DFT results

When a neutral Ni-on-Au antisite in Ni7Au2 (space group P-31m) (27-atom cell) is calculated with r2SCAN+rVV10, the DOS within ~0.4 eV of E$_F$ is 1.137 states/eV per atom, the spin polarisation near the Fermi level is -71.71 %, the total magnetic moment per cell is 17.25 μ_B and the largest atomic spin magnetic moment is 0.869 μ_B.
We ran DFT (PBEsol) on a Mo$_\text{Ni}$ center in palladium nickel germanide PdNiGe (space group P4/nmm) (substituted fraction x = 1/8) and found that its DOS within ~0.4 eV of E$_F$ is 0.456 states/eV per atom.
We ran r2SCAN meta-GGA on SrAg3Ga9 (space group P-1) and found that its DOS within ~0.4 eV of E$_F$ is 0.320 states/eV per atom.
We ran r2SCAN+SOC on a Pt$_\text{Ru}$ center in intermetallic Zr$_2$RuZn (space group P4/mmm) (substituted fraction x = 1/8) and found that its DOS within ~0.4 eV of E$_F$ is 0.559 states/eV per atom.
When a Ru$_\text{Li}^{0}$ center in lithium calcium ruthenium oxide LiCa$_2$RuO$_6$ (space group P2$_1$/c) (40-site supercell) is calculated with r2SCAN meta-GGA, the DOS within ~0.4 eV of E$_F$ is 0.251 states/eV per atom, the spin polarisation near the Fermi level is 95.03 %, the total magnetic moment per cell is 11 μ_B and the largest atomic spin magnetic moment is 1.667 μ_B.
We ran vdW-DF-cx on a Cr$_\text{Sc}^{0}$ center in scandium iridium chromium oxide Sc$_2$IrCrO$_8$ (space group Cmmm) (24-site supercell) and found that its DOS within ~0.4 eV of E$_F$ is 0.540 states/eV per atom, its spin polarisation near the Fermi level is 25.63 %, its total magnetic moment per cell is 3.87 μ_B and its largest atomic spin magnetic moment is 1.814 μ_B.
We ran DFT (PBEsol) on Fe substituting for Rh in YbRh2Si2 (space group I4/mmm) (1 in 10) (remark: doubtful) and found that its DOS within ~0.4 eV of E$_F$ is 2.531 states/eV per atom.
When a neutral Y vacancy (14-fold site) in MgY4Rh5 (space group P4/mmm) (40-atom cell) is calculated with MS-PBEl, the DOS within ~0.4 eV of E$_F$ is 0.444 states/eV per atom.
When a neutral Se vacancy (site 2 of 7) in HfZr4Se7Te3 (space group P3m1) (45-atom cell) is calculated with rVV10, the DOS within ~0.4 eV of E$_F$ is 0.372 states/eV per atom.
We ran HSE06 hybrid DFT on Hf2Ti2GeSi7 (space group C2) and found that its DOS within ~0.4 eV of E$_F$ is 0.278 states/eV per atom.
We ran DFT-LDA on a V$_\text{Co}^{0}$ center in intermetallic Mn$_2$CoAl$_3$ (space group P4/mmm) (24-site supercell) and found that its DOS within ~0.4 eV of E$_F$ is 0.569 states/eV per atom, its spin polarisation near the Fermi level is -27.50 %, its total magnetic moment per cell is 20.28 μ_B and its largest atomic spin magnetic moment is 2.760 μ_B.
We ran r2SCAN+SOC on the strontium rhodium tin antimonide Sr$_2$Rh$_4$Sn$_3$Sb (space group P$\bar{4}$m2) and found that its DOS within ~0.4 eV of E$_F$ is 0.531 states/eV per atom.
When a Ni$_\text{Ti}$ center (15-fold site) in Mn5Si3-type Si$_3$Ti$_5$ (substituted fraction x = 1/20) is calculated with DFT (PBEsol), the DOS within ~0.4 eV of E$_F$ is 0.739 states/eV per atom.
We ran HSE12s on the niobium nitride Nb$_4$N$_5$ (space group I4/m) and found that its DOS within ~0.4 eV of E$_F$ is 0.168 states/eV per atom.
We ran r2SCAN-L on a Sc$_\text{Ag}^{0}$ center in intermetallic ScAgZn$_2$ (space group Fm$\bar{3}$m) (32-site supercell) and found that its DOS within ~0.4 eV of E$_F$ is 0.440 states/eV per atom.
When AlBr$_2$NiTe$_2$ (space group P$\bar{1}$) is calculated with r2SCAN+D3(BJ) (remark: doubtful: a missing or small moment may come from starting with too little spin, or none), the DOS within ~0.4 eV of E$_F$ is 0.298 states/eV per atom.
When a V$_\text{Ag}^{0}$ center (next to 8 Ag and 4 Au) in intermetallic Au$_2$Ag$_7$InSn$_2$ (space group Amm2) (36-site supercell) is calculated with r2SCAN meta-GGA (remark: doubtful), the DOS within ~0.4 eV of E$_F$ is 0.293 states/eV per atom.
When Al$_5$AsGaN$_5$ (space group Cm) is calculated with DFT (PBEsol), the DOS within ~0.4 eV of E$_F$ is 0.050 states/eV per atom.
When intermetallic BaSrBi (space group P4/nmm) is calculated with vdW-DF2, the DOS within ~0.4 eV of E$_F$ is 1.013 states/eV per atom.
We ran HSE06 hybrid DFT on a Ge$_\text{Fe}$ center in CuAl2-type BFe$_2$ (substituted fraction x = 1/16) and found that its DOS within ~0.4 eV of E$_F$ is 0.282 states/eV per atom, its spin polarisation near the Fermi level is -20.94 %, its total magnetic moment per cell is 38.84 μ_B and its largest atomic spin magnetic moment is 2.917 μ_B.
When intermetallic MnCu$_4$In (space group P6$_3$mc) is calculated with HSE06 hybrid DFT, the DOS within ~0.4 eV of E$_F$ is 0.227 states/eV per atom, the spin polarisation near the Fermi level is 14.46 % and the largest atomic spin magnetic moment is 4.504 μ_B. As measured, it has an ordered moment of 4.5 μB (for Mn, at 22 K, by neutron diffraction).
When a neutral Te vacancy (5-fold site) in CaLa6Te8 (space group I4/mmm) (30-atom cell) is calculated with DFT-LDA, the DOS within ~0.4 eV of E$_F$ is 0.481 states/eV per atom.
When a Br$_\text{P}$ center in GeLa$_4$PTe$_2$ (space group P2/m) (substituted fraction x = 1/4) is calculated with SG4, the DOS within ~0.4 eV of E$_F$ is 0.400 states/eV per atom.
When the vanadium tungsten silicide VW$_4$Si$_3$ (space group I4/mcm) is calculated with MS-PBEl, the DOS within ~0.4 eV of E$_F$ is 0.528 states/eV per atom.
When a sheet of GaVCGe is calculated with WC, the DOS within ~0.4 eV of E$_F$ is 0.561 states/eV per atom.
We ran OFR2 on a V$_\text{As}^{0}$ center in AsNi$_2$PRh$_2$ (space group P4mm) (24-site supercell) (remark: doubtful: the average over energy may be far from the value at the Fermi level itself, and can even change the other way) and found that its DOS within ~0.4 eV of E$_F$ is 0.781 states/eV per atom.
We ran r2SCAN meta-GGA on intermetallic TaMoIr$_2$ (space group P4/mmm) and found that its DOS within ~0.4 eV of E$_F$ is 0.725 states/eV per atom.
When intermetallic Sr$_3$Ag$_8$Sn (space group Cm) is calculated with DFT (PBEsol), the DOS within ~0.4 eV of E$_F$ is 0.411 states/eV per atom.
When a H$_\text{i}^{0}$ center in scandium silicide Sc$_3$Si$_5$ (space group P31m) (24-site supercell) is calculated with vdW-DF-C09, the DOS within ~0.4 eV of E$_F$ is 0.283 states/eV per atom.
We ran HSE06 hybrid DFT on a neutral C interstitial in Sc2HfN3 (space group P-3m1) (24-atom cell) and found that its DOS within ~0.4 eV of E$_F$ is 0.137 states/eV per atom.
We ran r2SCAN+rVV10 on intermetallic SrNiCu$_2$ (space group R3m) and found that its DOS within ~0.4 eV of E$_F$ is 0.493 states/eV per atom.
When Al$_3$GaMn$_4$Nb$_4$Ni$_4$ (space group P$\bar{4}$3m) is calculated with r2SCAN-L, the DOS within ~0.4 eV of E$_F$ is 0.796 states/eV per atom.